Computed values

## hexagonal Al2Ni3Ca (P6/mmm, No. 191), at p = 8 GPa
DFT (r2SCAN) results
cell parameter a: 5.115 Å
cell length c: 3.707 Å
ρ: 5.341 g/cm3
average nearest-neighbor distance: 2.467 Å
minimum distance from Ni to its nearest neighbors: 2.370 Å
largest Ni–ligand distance in the first coordination shell: 2.557 Å

## trigonal Ge3Ga3Sb3SeS2 (P31m, No. 157), -1% axial strain in the [11-20] direction
rVV10 results
remark: without LO-TO splitting
highest Γ-point phonon frequency: 270 1/cm

## tetragonal ordered Mg0.5Hg0.5Se (I-42d, No. 122), -1% axial strain in the [001] direction
DFT (PBEsol) results
remark: without LO-TO splitting
highest Γ-point phonon frequency: 283 1/cm

## tetragonal SnPb7Se8 (P4/mmm, No. 123)
PET-OMat-S (machine-learned potential) results
remark: without LO-TO splitting
highest Γ-point phonon frequency: 131 1/cm

## monoclinic chromium gallium carbide (C2/m, No. 12)
PET-OMat-S (machine-learned potential) results
incompressibility: 156 GPa
observed: Cr2GaC (P63/mmc): bulk modulus 188 GPa (powder, synchrotron XRD in a diamond anvil cell to 50 GPa)

## orthorhombic LiKO (Cmce, No. 64), +2.25% [100]/[010] shear strain
hybrid DFT (HSE06) results
calculated direct band gap: 4.129 eV

## α-AuTi3 (Pm-3m)
DFT (PBEsol) results
volume: 16.2 Å³/atom
observed: volume 17.83 Å³/atom (diffraction)

## cubic SnTaBa2O6 (Fm-3m, No. 225)
hybrid DFT (HSE06) results
Poisson's ratio (Voigt–Reuss–Hill average): 0.292
polycrystalline P-wave velocity: 5.615 km/s
S-wave velocity of the polycrystalline material: 3.045 km/s
Debye characteristic temperature from elastic data: 411.0 K

## tetragonal CdInLa2 (P4/mmm, No. 123)
DFT (PBEsol) results
incompressibility: 50 GPa

## cubic FeBaO3 (Pm-3m, No. 221), +2.4% biaxial strain in (111), no Poisson relaxation
hybrid DFT (HSE06) results
total magnetic moment per atom: 0.80 Bohr magnetons per atom
observed: unstrained FeBaO3 (cubic perovskite, Pm-3m): saturation moment per atom 0.7 μB (powder, in a saturating field, magnetisation)

## trigonal ordered Mg0.25Zn0.75Se0.5Te0.5 (P3m1, No. 156), at p = 6 GPa
DFT (r2SCAN) results
remark: without LO-TO splitting
highest Γ-point phonon frequency: 351 1/cm

## monoclinic ordered Rb0.25K0.5Na0.25Br (P2/m, No. 10), (001)-plane biaxial strain: +1.5%
DFT (r2SCAN) results
largest Br–ligand distance in the first coordination shell: 3.427 Å
lattice strain perpendicular to the (001) planes: -1.568 %

## Sn2GeS2Se4 (P3m1)
rVV10 results
Hill-averaged shear modulus G_H: 14.90 GPa
polycrystalline Young's modulus (Hill): 39.19 GPa
C11: 91.65 GPa
C12: 34.27 GPa
C13: 22.96 GPa
C33: 30.16 GPa

## tetragonal ordered CuIn0.5Al0.5S2 (I-42m, No. 121)
DFT (PBEsol) results
incompressibility: 84 GPa

## orthorhombic ordered MgSn0.5Ge0.5N2 (Pmn21, No. 31), -1.5% axial strain in the [100] direction
SCAN+rVV10 results
energy relative to the unstrained structure: 2.257 meV/atom
uniaxial stress (+ tensile, − compressive): -3.692 GPa

## orthorhombic PbCs2BrI3 (Immm, No. 71), (001)-plane biaxial strain: -0.8%
DFT (r2SCAN) results
largest Br–ligand distance in the first coordination shell: 2.943 Å
lattice strain perpendicular to the (001) planes: 0.343 %

## monoclinic ordered W0.5Mo0.5Si0.5Ge1.5 (Cm, No. 8), -0.5% axial strain in the [100] direction
DFT (r2SCAN) results
largest Ge–ligand distance in the first coordination shell: 2.738 Å
avg. transverse strain ε_T: 0.088 %

## tetragonal ZrSrO2Te (P4mm, No. 99)
DFT (PBEsol) results
Hill-averaged shear modulus G_H: 33.11 GPa
polycrystalline Young's modulus (Hill): 88.28 GPa
C11: 178.7 GPa
C12: 52.59 GPa
C13: 66.37 GPa

## cubic GaTlFr2Cl6 (Fm-3m, No. 225)
PBE0-1/3 results
calculated direct band gap: 5.597 eV

## Y2O3 (R-3c)
DFT (r2SCAN) results
heat of formation: -3.89 eV/atom
observed: Y2O3 (C): formation enthalpy -1905.3 kJ/mol (298 K)

## tetragonal Ag2PdZr (I4/mmm, No. 139)
SevenNet-l3i5 (machine-learned potential) results
Hill-averaged shear modulus G_H: 34.41 GPa
polycrystalline Young's modulus (Hill): 94.26 GPa
C11: 153.4 GPa
C12: 123.5 GPa
C13: 97.12 GPa
C33: 148.6 GPa

## orthorhombic MoScN3 (Cmcm, No. 63), at the lattice parameters of YMoN3
DFT (PBEsol) results
frequency of the lowest Γ-point optical mode (negative values denote imaginary frequencies): 78.91 1/cm

## orthorhombic Al2SrSe4 (Cccm, No. 66)
DFT (PBEsol) results
frequency of the lowest Γ-point optical mode (negative values denote imaginary frequencies): 47.26 1/cm
lattice thermal conductivity at room temperature, averaged over x, y and z: 2.252 W/m-K
isotropic average of the lattice thermal conductivity tensor at room temperature in the absence of isotopic disorder: 2.282 W/m-K

## zinc-blende cadmium sulfide
HISS results
calculated direct band gap: 2.570 eV
observed: band gap 2.4 eV (zincblende, 300 K, direct)

## monoclinic ordered Ba0.5Sr0.5In2O4 (Pm, No. 6)
hybrid DFT (HSE06) results
polycrystalline P-wave velocity: 5.201 km/s
S-wave velocity of the polycrystalline material: 2.655 km/s
Debye characteristic temperature from elastic data: 357.6 K

## monoclinic Cu2MgSiSe3Te (Cm, No. 8)
rVV10 results
volume: 24.4 Å³/atom

## BaMg2Ag2 (I4/mmm)
rSCAN results
D(E) averaged from about 0.2 eV below to about 0.2 eV above E_F: 0.523 states/eV per atom

## MgZn4HgSe4Te2 (Cm)
SevenNet-l3i5 (machine-learned potential) results
heat of formation: -0.62 eV/atom

## monoclinic ordered In0.5Ga0.5S0.75Se0.25 (Cm, No. 8), (100)-plane biaxial strain: +3%
HSE06+D3(BJ) results
calculated VBM–CBM gap: 1.18 eV

## hR24-tungsten triboride (R-3m, No. 166)
DFT (PBEsol) results
frequency of the lowest Γ-point optical mode (negative values denote imaginary frequencies): 190.5 1/cm

## In3Sn (I4/mmm)
DFT (PBEsol) results
mean Fermi speed: 12.13 10⁵ m/s
C11: 37.60 GPa
C12: 53.74 GPa
C13: 50.78 GPa
C33: 44.33 GPa
C44: 11.79 GPa

## tetragonal AuNi2MgN (P4/mmm, No. 123)
LDA (VWN) results
D(E) averaged from about 0.2 eV below to about 0.2 eV above E_F: 0.732 states/eV per atom